## RuPtAgAl3 (Amm2)
BEEF-vdW results
ΔEf: -0.42 eV per atom

## cubic ScWV₄ (F4̄3m)
HSE06 results
ΔEf: 0.16 eV per atom

## monoclinic Al₅N₂AsSb₂ (Cm)
PBEsol results
ΔEf: -0.42 eV per atom

## orthorhombic Ba₂Zn₂Al (Immm)
SCAN+rVV10 results
remark: doubtful: it includes the strain energy of another functional's geometry
ΔEf: -0.25 eV per atom

## orthorhombic RhPtAl₂ (Cmmm)
PBEsol results
ΔEf: -1.01 eV per atom

## monoclinic Hg₃SSe₂ (Cc)
rVV10 results
remark: doubtful: it includes the strain energy of another functional's geometry
ΔEf: -0.11 eV per atom

## rhombohedral InGa₄N₃As₂ (R3m)
MACE-MPA-0 (machine-learned potential) results
ΔEf: -0.12 eV per atom

## RbBaAs (P4/nmm)
PBEsol results
ΔEf: -0.74 eV per atom

## cubic CaMgAgLa (F4̄3m)
SOGGA results
ΔEf: -0.12 eV per atom

## tetragonal WNi₂Ag (P4/mmm)
LDA results
ΔEf: 0.07 eV per atom

## cubic La₂NiZn (Fm3̄m)
optB88-vdW results
ΔEf: -0.19 eV per atom

## hexagonal Ti₂Ga (P6₃/mmc)
PET-OMAD-S (machine-learned potential) results
ΔEf: -0.44 eV per atom
measured: formation enthalpy -117 kJ/mol (give or take 0.015, by high-temperature direct synthesis calorimetry)

## rhombohedral Pt₄Cu₃ (R3)
r2SCAN results
ΔEf: -0.13 eV per atom

## HfZrAg (P4/nmm)
PBEsol results
ΔEf: -0.06 eV per atom

## orthorhombic RhCu₂ (Immm)
HSE06 results
remark: doubtful: it includes the strain energy of another functional's geometry
ΔEf: 0.11 eV per atom

## BeHgMnTe3 (Imm2)
r2SCAN results
remark: not the ground state
ΔEf: -0.36 eV per atom

## triclinic NaLa₂TaS₄O₂ (P1)
PBEsol results
ΔEf: -2.15 eV per atom

## tetragonal BaLaTe₂ (P4/mmm)
MACE-MPA-0 (machine-learned potential) results
ΔEf: -1.64 eV per atom

## Mo2SSe2Te (P3m1)
rVV10 results
ΔEf: -0.37 eV per atom

## tetragonal Sr₃CaRu₄P₄ (I4mm)
PBEsol results
ΔEf: -0.88 eV per atom

## Pd6Au2Zn3Cd (I4mm)
PBEsol results
ΔEf: -0.40 eV per atom

## Ni2CuAgC8N8 (Amm2)
r²SCAN+D3(BJ) results
ΔEf: 0.43 eV per atom

## SrAuSi (I-4m2)
PET-MAD-S 1.6 (machine-learned potential) results
ΔEf: -0.69 eV per atom

## tetragonal Sr₂GeTe₂F₂ (P4̄m2)
SCAN+rVV10 results
ΔEf: -2.32 eV per atom

## orthorhombic La₂BiSb₂ (Immm)
PBEsol results
ΔEf: -0.96 eV per atom

## ThSe2Cl2 (C2/m)
MACE-MPA-0+D3(BJ) (machine-learned potential) results
ΔEf: -1.77 eV per atom

## MgAuSb (F-43m)
PET-OMat-S (machine-learned potential) results
ΔEf: -0.40 eV per atom

## In2Ga3As4P (I-4m2)
PET-MAD-S 1.6 (machine-learned potential) results
ΔEf: -0.40 eV per atom

## orthorhombic CuSn₂ (Pnnm)
rev-vdW-DF2 results
remark: doubtful: it includes the strain energy of another functional's geometry
ΔEf: 0.12 eV per atom

## rhombohedral ordered Sr₀.₅Ca₀.₅S (R3̄m)
PET-OMat-S (machine-learned potential) results
ΔEf: -2.15 eV per atom

## monoclinic In₃AlN₂As₂ (Cm)
PBEsol results
ΔEf: -0.04 eV per atom

## tetrarooseveltite (BiAsO₄)
LDA results
ΔEf: -1.58 eV per atom
measured: BiAsO4 (phase not stated): formation enthalpy -795.21 kJ/mol (298.15 K)